Calculated properties

[GFN1-xTB (tight binding)] bcc Nb, at 4 GPa: volume per atom = 18.4 A^3/atom [experimental value: Nb (Im-3m) at ambient pressure: volume 18.07 Å³/atom (diffraction)]
[WC] rock-salt CaS [Fm-3m], +2% uniaxial strain along [001], other dimensions held (remark: doubtful: it includes the strain energy of another functional's geometry): elastic strain energy = 7.551 meV atom⁻¹
[GFN1-xTB (tight binding)] AlW7 [P2/m]: arithmetic mean of the Voigt and Reuss shear moduli = 104.7 GPa, E_Hill = 277.1 GPa, VRH Poisson's ratio = 0.323, vL (polycrystal) = 4.944 km s⁻¹, shear sound speed (polycrystalline) = 2.528 km s⁻¹, Debye temperature ΘD from the average sound velocity = 330.2 K
[r2SCAN+D3(BJ)] orthorhombic Te2W: volume per atom = 26.1 A^3/atom
[PBEsol] AlBN2 [R3m], +1% uniaxial strain along [0001], other dimensions held (remark: without LO-TO splitting): ω_max(Γ) = 1001 cm⁻¹
[r2SCAN] A15-type GeV3, +1% uniaxial strain along [111]: unit cell dimension a = 4.744 Å, theoretical density = 7.014 g cm⁻³, average nearest-neighbour interatomic distance = 2.442 Å, smallest first-neighbour distance of vanadium = 2.372 Å, d_max from V to its first coordination shell = 2.935 Å, mean strain normal to the load axis = -0.365 % [experimental value: unstrained GeV3 (Cr3Si type, Pm-3n): a = 4.783 Å]
[PBE] S4WZr, 2D sheet, -0.5% uniaxial strain in its plane, at right angles to a shortest lattice vector: average DOS within approximately ±0.2 eV of the Fermi level = 0.592 states/eV per atom, elastic strain energy = 0.294 meV atom⁻¹, uniaxial stress (tension positive) = -0.452 N/m
[PBE+D3(BJ)] Ca2SeTe [P4/mmm]: relative energy vs. P4/nmm ordering = 0.395 meV atom⁻¹
[HSE03] BiSbSe3, 2D sheet, +2.4% biaxial strain in its plane: calculated direct gap Eg,dir = 1.299 eV
[PET-OMat-S (machine-learned potential)] FeMnNi2 [Cmmm], +2.4% biaxial strain in the (100) plane: elastic strain energy = 11.32 meV atom⁻¹, average in-plane normal stress (+ tensile, − compressive) = 6.404 GPa
[PBEsol] GeS4Sn [P-421m]: formation enthalpy = -0.16 eV/atom
[RPBE] BaPtSi3 [I4mm], -1% uniaxial strain along [001]: average DOS within approximately ±0.2 eV of the Fermi level = 0.363 states/eV per atom, elastic strain energy = 0.732 meV atom⁻¹, uniaxial stress σ (positive in tension) = -1.091 GPa